DFT results

Calculations on MoCu6Zn (P4/mmm) with PBEsol yield a N(E) within ~0.2 eV of EF of 0.711 states/eV per atom, a Voigt–Reuss–Hill shear modulus of 53.04 GPa, a VRH-averaged elastic modulus E of 144.1 GPa, an elastic stiffness coefficient c11 of 209.1 GPa, an elastic stiffness coefficient c12 of 144.1 GPa and an elastic stiffness coefficient c13 of 158.6 GPa.
Calculations on hexagonal PdWP2 (P6_3/mmc) with r²SCAN yield an average volume per atom of 15.1 Å³ per atom.
Calculations on trigonal Fe3Al2Sn (P-3m1) with PBEsol yield a polycrystalline shear wave velocity of 3.696 km/s and a Debye temperature from elastic constants of 527.4 K.
With HSE03, we obtain for monoclinic Zn3PI3 (Pm) (uniaxial strain ∥ [100]: -2.4%) a calculated Eg of 2.84 eV.
Calculations on monoclinic ordered Cd0.4Hg0.6S0.2Te0.8 (Cm) (uniaxial strain ∥ [010]: -2.4%) with PBEsol yield a calculated Eg of 0.00 eV.
With PBEsol, we obtain for La2YSn (P4/mmm) a lowest Γ-point phonon frequency excluding acoustic modes (imaginary reported as negative) of 63.44 1/cm, an ab-plane electron-phonon resistivity at room temperature of 80.01 μΩ-cm, a c-axis electron-phonon resistivity at room temperature of 73.80 μΩ-cm, an electron-phonon coupling parameter of 0.882 and an electronic mean free path at room temperature of 1.989 nm.
Calculations on tetragonal Ru2NiPdP2 (P-4m2) with BEEF-vdW yield an excess enthalpy over a mechanical mixture of F-43m RuPdP and F-43m RuNiP of 16.97 meV atom⁻¹.
With r²SCAN, we obtain for hexagonal CrPt5 (P-62m) (remark: not the ground state) a formation energy from the elements of -0.14 eV/atom.
With PBEsol, we obtain for tetragonal Y2TiRh3 (P4/mmm) a lowest Γ-point phonon frequency excluding acoustic modes (imaginary reported as negative) of 65.87 1/cm, an ab-plane electron-phonon resistivity at room temperature of 32.05 μΩ-cm, a c-axis electron-phonon resistivity at room temperature of 28.74 μΩ-cm, an electron-phonon coupling parameter of 0.458 and an electronic mean free path at room temperature of 5.239 nm.
With PBEsol, we obtain for tetragonal BaLaHf2O5 (P4/mmm) a calculated Eg of 0.00 eV.
Calculations on rhombohedral K2PbGeBr6 (R3) with LDA (remark: doubtful: it relaxed to a cell whose proportions differ from the given one's by over 8%) yield a lowest Γ-point phonon frequency excluding acoustic modes (imaginary reported as negative) of 38.90 1/cm.
With OFR2, we obtain for tetragonal HfTi2Ru3 (P4/mmm) an average volume per atom of 15.0 Å³ per atom.
Calculations on TlP (I4/m) (at 1 GPa) with SOGGA yield a N(E) within ~0.2 eV of EF of 0.310 states/eV per atom.
With r²SCAN, we obtain for cubic ZnPd2In (Fm-3m) an average volume per atom of 15.8 Å³ per atom.
Calculations on monoclinic Al4N3P (Pm) ((001) plane strained biaxially by +1.5%) with PBEsol yield an average volume per atom of 12.7 Å³ per atom.
Calculations on TiCl2 (R3m) with LC-ωPBE yield a calculated Eg of 5.06 eV.
With LDA (VWN), we obtain for tetragonal ordered Cs0.5Rb0.5LiTe (P4mm) a calculated Eg of 1.95 eV.
With GW (G₀W₀@HSE06), we obtain for GaAlBSbP2 (C2) a calculated Eg of 1.05 eV.
Calculations on rhombohedral Mg2Zn3Al (R-3m) with HSE06 yield a N(E) within ~0.2 eV of EF of 0.262 states/eV per atom.
With PBEsol+D3(BJ), we obtain for rhombohedral ordered Mg0.5Cd0.5Se0.5Te0.5 (R3m) (constrained to the MgZnSeTe lattice) a calculated Eg (direct) of 1.178 eV.
Calculations on orthorhombic ordered Rb0.5Li0.5Br (Immm) (uniaxial strain ∥ [100]: -1.5%) with HSE06 yield a calculated Eg (direct) of 5.473 eV.
With r²SCAN, we obtain for MgCdHg2S4 (P3m1) (remark: without LO-TO splitting) an ω_max(Γ) of 353 1/cm.
Calculations on monoclinic Cs2BrClF4 (P2/m) with HSE06 yield a calculated Eg of 5.34 eV.
Calculations on orthorhombic Ca2Ag3 (Immm) (constrained to the Ca2Pd3 lattice) with r²SCAN yield an electron-phonon coupling parameter of 0.336 and an electronic mean free path at room temperature of 8.832 nm.
Calculations on LaCd2HgSi (I4mm) with PET-OMat-S (machine-learned potential) yield a lowest Γ-point phonon frequency excluding acoustic modes (imaginary reported as negative) of 49.39 1/cm.
With HSE06, we obtain for rhombohedral Pt3Cu2 (R-3m) (at p = 16 GPa) (remark: doubtful: the average over energy may be far from the value at the Fermi level itself, and can even change the other way) a N(E) within ~0.2 eV of EF of 0.464 states/eV per atom.
With rVV10, we obtain for triclinic ICl3 (P-1) (at p = 2 GPa) an average volume per atom of 26.9 Å³ per atom. Experimentally, ICl3 (P-1) at ambient pressure has a volume of 29.24 Å³/atom (123 K, diffraction).
Calculations on trigonal SnGe4Si7 (P3m1) with AM05+SOC yield a formation energy from the elements of 0.07 eV/atom.
Calculations on Pb2Sn3HgSe6 (Cm) with r2SCAN+SOC (remark: doubtful: it includes the strain energy of another functional's geometry) yield a formation energy from the elements of -0.42 eV/atom.
Calculations on rhombohedral ordered In0.4Al0.6As0.4Sb0.6 (R3m) ((0001) plane strained biaxially by -3%) with HSE06 yield a cell length a of 4.216 angstrom, a unit cell dimension c of 54.02 angstrom, a ρ of 4.947 g/cc, a ⟨dNN⟩ of 2.582 angstrom, a shortest bond length from In to its first coordination sphere of 2.609 angstrom and a maximum distance from In to its first-shell neighbors of 2.821 angstrom.
With PBEsol, we obtain for TiNi2Si2 (I4/mmm) an elastic stiffness coefficient c33 of 310.9 GPa, an elastic stiffness coefficient c44 of 76.85 GPa, a νH of 0.333, a polycrystalline longitudinal sound velocity of 6.827 km/s, a polycrystalline shear wave velocity of 3.417 km/s and a Debye temperature from elastic constants of 490.1 K.
With HSE06, we obtain for orthorhombic Ta3MoRu4Au4 (Imm2) a N(E) within ~0.4 eV of EF of 0.415 states/eV per atom.